First-principles data

Pd3Nb2S8 (space group Pbam) by PET-OMat-S (machine-learned potential) => shear modulus (Hill average) 16.18 GPa, Young's modulus (Hill average) 39.88 GPa, Poisson's ratio (Hill average) 0.233, longitudinal speed of sound in a polycrystal 3.210 km/s, transverse speed of sound in a polycrystal 1.895 km/s, elastic Debye temperature 224.5 K
In3Na5O4 (space group C2/m) by SevenNet-0 (machine-learned potential) => volume 17.9 Å³ per atom
willemite-II silicon nitride, under uniaxial strain of +2% in the [111] direction by HSE06@PBE => theoretical smallest direct gap 5.566 eV [experiment: unstrained Si3N4 (cubic spinel, Fd-3m): band gap = 4.8 eV (powder, soft X-ray absorption and emission spectroscopy)]
Mg2ZnSSe2 (space group I-4m2) by PBEsol => mean electron effective mass 0.17 electron masses
WTeO6 (space group P4/mmm) by PBE (remark: doubtful) => lattice constant c 7.645 Å
manganese distannide (MnSn2) (space group I4/mcm), (100) plane strained biaxially by -1.5% by WC => theoretical band gap 0.00 eV
Cs2CdHgF6 (space group Fm-3m) by WC => formation energy -2.20 eV per atom
La2Ge (space group P6_3/mmc) by PBE => bulk modulus 50 GPa
LaNiGa2 (space group Cmmm) by LDA => volume 18.6 Å³ per atom
niobium-germanium (Nb3Ge) (space group Pm-3m) by PBEsol => volume 16.6 Å³ per atom [experiment: Nb3Ge (Pm-3n): volume = 17.25 Å³/atom (diffraction)]
In3AlGa2N6 (space group P31m), under uniaxial strain of +1.5% in the [0001] direction by PBEsol => mean electron effective mass 0.08 electron masses
W2Ag (space group Cmmm) by r2SCAN => density 16.35 g/cm³, mean distance to the nearest neighbour 2.689 Å, lattice constant a 4.195 Å, lattice constant b 10.70 Å, lattice constant c 4.304 Å, mean distance from the W site to its first shell of neighbours 2.867 Å
ordered NbAs0.25P0.75 (space group C2) by PET-OMAD-S (machine-learned potential) => lowest optical phonon at the zone centre (negative if imaginary) 129.2 cm⁻¹
TaCrN2 (space group P-6) by AM05 (remark: doubtful: it includes the strain energy of another functional's geometry) => formation energy -0.73 eV per atom
ordered W0.75Mo0.25O3 (space group Pmm2), under uniaxial strain of +1.5% in the [010] direction by HSE06 => theoretical band gap 1.44 eV
Ta4PtAl11 (space group C222) by PBE => theoretical band gap 0.00 eV
MnCoSb2As2 (space group Pm) by PBE => formation energy -0.15 eV per atom
La3Fe7Pt2 (space group R-3m) by PBE => lattice constant a 5.265 Å, lattice constant c 25.95 Å
MgZnGaAl3O8 (space group R3m) by PBEsol => volume 9.7 Å³ per atom
RuCuAl2 (space group P4mm) by MACE-MPA-0 (machine-learned potential) => shear modulus (Hill average) 83.45 GPa, Young's modulus (Hill average) 211.7 GPa, elastic constant C11 267.2 GPa, elastic constant C12 100.8 GPa, elastic constant C13 103.4 GPa, elastic constant C33 224.2 GPa
Ba3LaAs2 (space group Immm) by PBE => density of states within about 0.2 eV of the Fermi level 0.885 states/eV per atom
rock-salt magnesium oxide, uniaxial strain ∥ [111]: -2.4%, transverse dimensions constant by rigid-ion Morse (force field) => energy relative to the unstrained cell 5.407 meV/atom, uniaxial stress, positive in tension -7.653 GPa
YSc (space group P-6m2), (0001) plane strained biaxially by +1.2% by PBEsol => strain normal to the (0001) plane -0.668 %
ordered Mg0.5Zn0.5O (space group Fd-3m) by optB88-vdW (remark: doubtful: it includes the strain energy of another functional's geometry) => formation energy -2.38 eV per atom
La2FeAlO6 (space group R-3) by HSE06 (remark: not the ground state) => largest spin moment on one atom 4.052 μB
TaVMoO8 (space group Cm), (100) plane strained biaxially by -1.5% by PET-OMat-S (machine-learned potential) => energy relative to the unstrained cell 4.471 meV/atom, mean in-plane stress, positive in tension -3.567 GPa
InGa2As3 (space group I-4m2) by HSE06 => theoretical band gap 0.90 eV
lanarkite (Pb2SO5) by PBE => formation energy -1.40 eV per atom [experiment: formation enthalpy = -280 kcal/mol (298 K)]
BiAlSe3 (space group R-3c) by PBEsol => volume 23.1 Å³ per atom
TiW (space group Cmmm), +3% uniaxial strain along [010], other dimensions held by PBEsol => mean distance to the nearest neighbour 2.713 Å, shortest distance from Ti to its first shell of neighbours 2.713 Å, longest distance from Ti to its first shell of neighbours 2.800 Å
AgCrVO5 (space group Pmn2_1) by PBE+U => lattice constant a 3.542 Å, lattice constant b 5.114 Å, lattice constant c 11.90 Å
MnS2 (space group Pnnm), +1.5% uniaxial strain along [100] by HSE06 => theoretical band gap 0.00 eV [experiment: unstrained MnS2 (Pa-3): band gap = 2.0 eV (approximate value quoted from Zhou et al.)]